{"formula": "ScCuCo₂S₄", "sg": "P4/mmm, No. 123", "xc": "DFT-PBE", "total magnetic moment per atom [μ_B/atom]": 0.15}
{"formula": "rhombohedral antimony", "sg": "R3̄m, No. 166", "xc": "DFT-r2SCAN", "density of electronic states g(E) within roughly 0.2 eV on either side of the Fermi level [states/eV per atom]": 0.053}
{"formula": "Al8Te4Se3S", "sg": "P3m1", "xc": "HSE06@PBE", "computed lowest direct band-gap energy E_dir [eV]": 1.840}
{"formula": "MnWO₃F₂", "sg": "Cmcm, No. 63", "xc": "DFT-r2SCAN", "total magnetic moment per atom [μ_B/atom]": 0.00}
{"formula": "TiRh₂CuAl₈", "sg": "Cmmm, No. 65", "xc": "PW91", "density of electronic states g(E) within roughly 0.4 eV on either side of the Fermi level [states/eV per atom]": 0.386}
{"formula": "h-tungsten trioxide", "sg": "P6/mmm, No. 191", "xc": "DFT-r2SCAN", "volume [Å3/atom]": 15.1, "observed": "volume = 14.99 Å³/atom (diffraction)"}
{"formula": "KBaFe4As4", "sg": "C2/m", "xc": "RPBE", "total magnetic moment per atom [μ_B/atom]": 0.17}
{"formula": "CoWP", "sg": "Pnma, No. 62", "case": "+1.2% (001) biaxial strain", "xc": "DFT-PBEsol", "density of electronic states g(E) within roughly 0.4 eV on either side of the Fermi level [states/eV per atom]": 0.633}
{"formula": "YTiO₃", "sg": "R3̄c, No. 167", "xc": "SevenNet-l3i5 (machine-learned potential)", "min. optical phonon freq. at Γ (imag. as negative) [cm⁻¹]": -134.2}
{"formula": "SmO", "sg": "Fm3̄m, No. 225", "case": "under an applied pressure of 12 GPa", "xc": "DFT-PBE", "total magnetic moment per atom [μ_B/atom]": 2.90}
{"formula": "Sn₂CGe", "sg": "Pmm2, No. 25", "xc": "PET-OMAD-S (machine-learned potential)", "remark": "doubtful: it relaxed to a cell whose proportions differ from the given one's by over 8%; without LO-TO splitting", "highest phonon wavenumber at q = 0 (without LO–TO splitting) [cm⁻¹]": 623}
{"formula": "WVSe₄", "sg": "Cmmm, No. 65", "xc": "DFT-HSE06", "computed band-gap energy [eV]": 0.00}
{"formula": "YAu₂P₂", "sg": "I4/mmm, No. 139", "case": "using the YNi₂P₂ cell parameters", "xc": "DFT-PBE", "ρ0λ along c [10⁻¹⁶ Ω m²]": 6.862}
{"formula": "ZnSe", "sg": "P4/nmm", "case": "+3% biaxial strain in the (001) plane, other dimensions held", "xc": "PBE+D3(BJ)", "remark": "without LO-TO splitting", "highest phonon wavenumber at q = 0 (without LO–TO splitting) [cm⁻¹]": 230, "observed": "unstrained ZnSe (zinc blende, F-43m): highest zone-centre phonon = 205 cm⁻¹ (powder, 300 K, Raman scattering)"}
{"formula": "HfCo6Ge6", "sg": "P6/mmm", "case": "-2.4% uniaxial strain along [1-100], other dimensions held", "xc": "SevenNet-l3i5 (machine-learned potential)", "E_strain [meV per atom]": 5.491, "uniaxial stress σ (positive in tension) [GPa]": -5.722}
{"formula": "ordered Cd₀.₅Hg₀.₅S₀.₅Se₀.₅", "sg": "R3m, No. 160", "xc": "MACE-MPA-0 (machine-learned potential)", "min. optical phonon freq. at Γ (imag. as negative) [cm⁻¹]": 26.24}
{"formula": "Na₂FBr", "sg": "Pmmn, No. 59", "xc": "PBE0", "computed band-gap energy [eV]": 5.23}
{"formula": "tungsten disulfide (WS₂)", "sg": "P6₃/mmc, No. 194", "case": "biaxially strained by +2.4% in the (0001) plane, cell otherwise fixed", "xc": "GFN1-xTB (tight binding)", "E_strain [meV per atom]": 14.28, "average in-plane stress (tensile positive) [GPa]": 5.324}
{"formula": "ordered Hf₀.₅Ti₀.₅O₂", "sg": "P4̄m2, No. 115", "xc": "MACE-MPA-0 (machine-learned potential)", "E_f [eV per atom]": -3.33, "observed": "HfTiO4 (orthorhombic alpha-PbO2 type, disordered, Pbcn): formation enthalpy = -2034 kJ/mol (powder, 298 K, oxide-melt solution calorimetry with tabulated oxide enthalpies)"}
{"formula": "ordered SnGe₀.₅Si₁.₅N₄", "sg": "Pm, No. 6", "case": "uniaxial [001] strain of +2.4%", "xc": "DFT-r2SCAN", "a-axis lattice constant [Å]": 7.864, "lattice parameter b [Å]": 3.093, "unit-cell parameter c [Å]": 8.147, "ρ [g cm⁻³]": 4.791, "mean distance to the closest neighbouring atom [Å]": 1.814, "shortest N–X distance (X in the first shell) [Å]": 1.739}
{"formula": "GeSi₂", "sg": "Imm2, No. 44", "case": "+0.8% (001) biaxial strain", "xc": "DFT-r2SCAN", "volume [Å3/atom]": 21.1}
{"formula": "WPtTe₄", "sg": "P2/m, No. 10", "xc": "DFT (LDA)", "remark": "doubtful: it includes the strain energy of another functional's geometry", "E_f [eV per atom]": -0.04}
{"formula": "RuCo₂Cu", "sg": "Cm, No. 8", "xc": "DFT-PBE", "average electron speed at the Fermi level [10⁵ m/s]": 2.497, "near-EF spin polarization [%]": -34.52, "largest atomic spin magnetic moment [Bohr magnetons]": 1.781}
{"formula": "ordered CdS₀.₂₅Se₀.₅Te₀.₂₅", "sg": "C2/m, No. 12", "xc": "PET-OMAD-S (machine-learned potential)", "B0 [GPa]": 60}
{"formula": "Cs₂PbMgBr₆", "sg": "P4/mmm, No. 123", "xc": "PET-OMat-S (machine-learned potential)", "B0 [GPa]": 20}
{"formula": "spinel cadmium aluminate", "case": "uniaxial [001] strain of -1.6%", "xc": "DFT-PBEsol", "computed band-gap energy [eV]": 2.75}
{"formula": "SnSi4", "sg": "R3m", "case": "+1.2% biaxial strain in the (0001) plane", "xc": "optB86b-vdW", "computed band-gap energy [eV]": 0.15}
{"formula": "ordered CuIn₀.₅Ga₀.₅O₂", "sg": "P2/m, No. 10", "xc": "B3LYP", "computed band-gap energy [eV]": 2.61}
{"formula": "SrVSb₂", "sg": "I4/mmm, No. 139", "case": "+1% (110) biaxial strain", "xc": "DFT-PBEsol", "density of electronic states g(E) within roughly 0.2 eV on either side of the Fermi level [states/eV per atom]": 0.658, "largest atomic spin magnetic moment [Bohr magnetons]": 1.310, "E_strain [meV per atom]": 1.183, "average in-plane stress (tensile positive) [GPa]": 0.897}
{"formula": "L10 PdMn", "sg": "P4/mmm", "xc": "SevenNet-0 (machine-learned potential)", "remark": "not the ground state", "VRH shear modulus G [GPa]": 22.26, "VRH-averaged elastic modulus E [GPa]": 63.24, "single-crystal elastic constant C11 [GPa]": 151.3, "single-crystal elastic constant C12 [GPa]": 122.6, "single-crystal elastic constant C13 [GPa]": 141.4, "single-crystal elastic constant C33 [GPa]": 147.5}
{"formula": "Ge5Si6C5", "sg": "Cm", "case": "at 12 GPa", "xc": "DFT (LDA)", "density of electronic states g(E) within roughly 0.4 eV on either side of the Fermi level [states/eV per atom]": 0.202}
{"formula": "InB₇N₈", "sg": "Imm2, No. 44", "xc": "r²SCAN+D4", "computed lowest direct band-gap energy E_dir [eV]": 0.617}